Simulation summary

Q: What does r²SCAN+D3(BJ)-ATM give for neutral V_O (next to 1 Rh and 2 Ta) in O4RhTa (No. 13) (relative to the pure elements, supercell of 48 atoms)?
A: The formation energy E_f is 5.0 eV.

Task: estimate the DFT-r2SCAN result for KO6RuTe (11-20) (No. 149) (d_slab = 5.2 Å) (remark: not the ground state).
Answer: net magnetic moment μ 0.1 Bohr magnetons per atom

Q: What does DFT-PBEsol give for Cu2Hf (11-20) (No. 191) (d_slab = 8.4 Å)?
A: The γ_surf is 2.2 J m-2.

Q: What does MGGAC give for Zr_Sr in AgPdSi2Sr (No. 119) (1 of 5 replaced)?
A: The N(E) within ~0.4 eV of E_F is 0.364 states/eV per atom.

Q: What does r²SCAN+SOC give for InSSc2 (No. 160)?
A: The volume per atom is 21 A^3/atom.

Q: What does r²SCAN+SOC give for HfNi2Si2 (I4/mmm)?
A: The N(E) within ~0.4 eV of E_F is 0.508 states/eV per atom.

Task: estimate the DFT-HSE06 result for Pb4S5Sn (No. 87).
Answer: theoretical VBM–CBM gap 0.5 eV
In the lab, Pb0.8Sn0.2S (alloy, Pnma) shows a band gap of 1.22 eV (295 K, diffuse reflectance).

Q: What does SOGGA give for I_S in ordered Na0.5Li0.5HS (No. 5) (1 of 8 replaced) (remark: doubtful)?
A: The substitutional energy is 1.7 eV.

Q: What does WC give for AuIr2Zn3 (1 1 0) (No. 123) (d_slab = 6.5 Å)?
A: The E_vac − E_F is 5.1 eV.

Task: estimate the MS0 result for H6K2Mn (1 1 0) (No. 225) (d_slab = 5.7 Å).
Answer: electron affinity (EA) 2.3 eV

Task: estimate the DD-r²SCANH result for B2CS (No. 122).
Answer: median ħω of optical transitions 8.500 eV

Task: estimate the MS-PBEl result for HfSi8Ti2V (No. 1).
Answer: N(E) within ~0.4 eV of E_F 0.361 states/eV per atom

Q: What does DFT-HSE06 give for Co6NiRh4Ru (No. 2) (remark: doubtful)?
A: The volume per atom is 13 A^3/atom.

Q: What does PET-OMat-S (machine-learned potential) give for neutral V_Ga (site 1 of 3) in Ga4PtSr2Zn3 (No. 115) (relative to the pure elements, supercell of 30 atoms)?
A: The formation energy E_f is 0.9 eV.

Task: estimate the DFT-PBEsol result for fct iron platinum.
Answer: theoretical VBM–CBM gap 0.0 eV

Task: estimate the DFT-PBEsol result for B4Co2NiPt (No. 8).
Answer: K_0 303 GPa

Q: What does PET-OMAD-S (machine-learned potential) give for strontium nitride hydride (Sr2NH) (No. 227)?
A: The K_0 is 46 GPa.

Task: estimate the DFT-r2SCAN result for Al_Si (5-fold site) in CaFe4Si4Zr (No. 123) (1 of 16 replaced) (remark: doubtful: it relaxed to a cell whose proportions differ from the given one's by over 8%).
Answer: N(E) within ~0.4 eV of E_F 0.463 states/eV per atom, spin polarization ratio near the Fermi energy -4.40 %, total spin magnetic moment of the cell 39.17 μ_B and maximum local spin moment 2.581 μ_B

Q: What does DFT (LDA) give for CdC4N2H4Cl2 (1 0 0) (No. 12) (d_slab = 5.8 Å) (remark: doubtful: it includes the strain energy of another functional's geometry)?
A: The γ_surf is 0.2 J m-2.

Task: estimate the GW (G₀W₀@r²SCAN) result for Se_Cl in ordered Ba2AsCl0.5I0.5 (No. 10) (1 of 4 replaced).
Answer: theoretical largest energy gap near the Fermi level 0.945 eV

Task: estimate the DFT-r2SCAN result for a neutral I vacancy (site 1 of 2) in Sr4GeTeI2 (P2/m) (32-atom cell).
Answer: average outward relaxation of the first-neighbor shell around the defect -0.061 angstrom and maximum host-atom displacement 0.078 angstrom

Task: estimate the DFT-PBEsol result for Ag2AlSe4Sr (0 0 1) (No. 23) (d_slab = 11.7 Å).
Answer: γ_surf 0.4 J m-2

Task: estimate the MS1 result for AgAl8Au4Pt3 (No. 1).
Answer: N(E) within ~0.4 eV of E_F 0.199 states/eV per atom

Q: What does HLE16 give for Al2B5N7 (No. 8)?
A: The theoretical largest energy gap near the Fermi level is 2.872 eV and the theoretical HOMO-LUMO energy gap ΔE_HL is 2.872 eV.